DFT results

1. cubic Ca<sub>2</sub>TiPbO<sub>6</sub> in Fm-3m, No. 225: LDA direction-averaged hole mass m<sub>h</sub> (harmonic mean) 1.158 m_0
2. ScBiSb<sub>2</sub>Te<sub>6</sub>, isolated sheet, ε<sub>biax</sub> = +1.5% in plane: LDA (remark: doubtful) ionization energy 5.14 eV
3. GaAlPSb in Pmm2, on the lattice of GaAlAsSb: PBE compression modulus 43 GPa
4. orthorhombic MnNiF<sub>4</sub> in Cmmm, No. 65: PET-OMat-S (machine-learned potential) lowest Γ-point phonon frequency excluding acoustic modes (imaginary reported as negative) 60.49 cm-1
5. fluorite-type CoSi2 in Fm-3m, +1% biaxial strain in the (001) plane: PBEsol calculated density 5.056 g cm⁻³, mean nearest-neighbour distance 2.307 Å, shortest Si nearest-neighbour distance 2.307 Å, largest Si–ligand distance in the first coordination shell 2.307 Å, lattice strain Δd/d<sub>0</sub> of the (001) planes -1.152 %; vs experiment: unstrained CoSi2 (cubic, Fm-3m): density = 4.95 g/cm³
6. cubic BaSrFeBiO<sub>6</sub> in F-43m, No. 216, at 6 GPa: PBEsol (remark: not the ground state) cell volume per atom 13.1 Å³/atom
7. tetragonal Li<sub>3</sub>In in I4/mmm, No. 139, at 6 GPa: PBEsol calculated density 3.748 g cm⁻³, mean nearest-neighbour distance 2.692 Å, mean Li-site bond distance (CN = 12) 2.831 Å
8. CdZnCl<sub>4</sub>, isolated sheet: PBE computed min. direct gap 4.220 eV
9. KLiSe2 in P63/mmc: PBEsol (remark: without LO-TO splitting) maximum zone-center phonon frequency (no LO-TO splitting) 243 cm-1
10. Mo6PtAl in Pm-3: PET-OMat-S (machine-learned potential) (remark: without LO-TO splitting) maximum zone-center phonon frequency (no LO-TO splitting) 333 cm-1
11. tetragonal TiSiO<sub>4</sub> in I4<sub>1</sub>md, No. 109, fixed GeSiO<sub>4</sub> cell: PBEsol direction-averaged hole mass m<sub>h</sub> (harmonic mean) 1.537 m_0
12. SiC in P-6m2: PBE formation energy from the elements 1.03 eV/atom; vs experiment: SiC (β, cubic, F-43m): formation enthalpy = -65.3 kJ/mol, or -0.338 eV/atom (298 K)
13. trigonal Sn<sub>2</sub>GeTe<sub>3</sub> in P-3m1, No. 164: HSE06@PBE computed min. direct gap 0.368 eV
14. cubic SrTiO<sub>3</sub>, (001) plane strained biaxially by +2%: r2SCAN computed band-gap energy 2.22 eV; vs experiment: unstrained SrTiO3 (perovskite, Pm-3m): band gap = 3.3 eV
15. tetragonal CrCuPb<sub>2</sub>Bi in P4<sub>2</sub>/mnm, No. 136: PBE highest spin moment of any atom 3.640 μB
16. Mo<sub>3</sub>S<sub>4</sub>Se<sub>2</sub>, isolated sheet, ε<sub>biax</sub> = +1% in plane: LDA (remark: without LO-TO splitting) maximum zone-center phonon frequency (no LO-TO splitting) 453 cm-1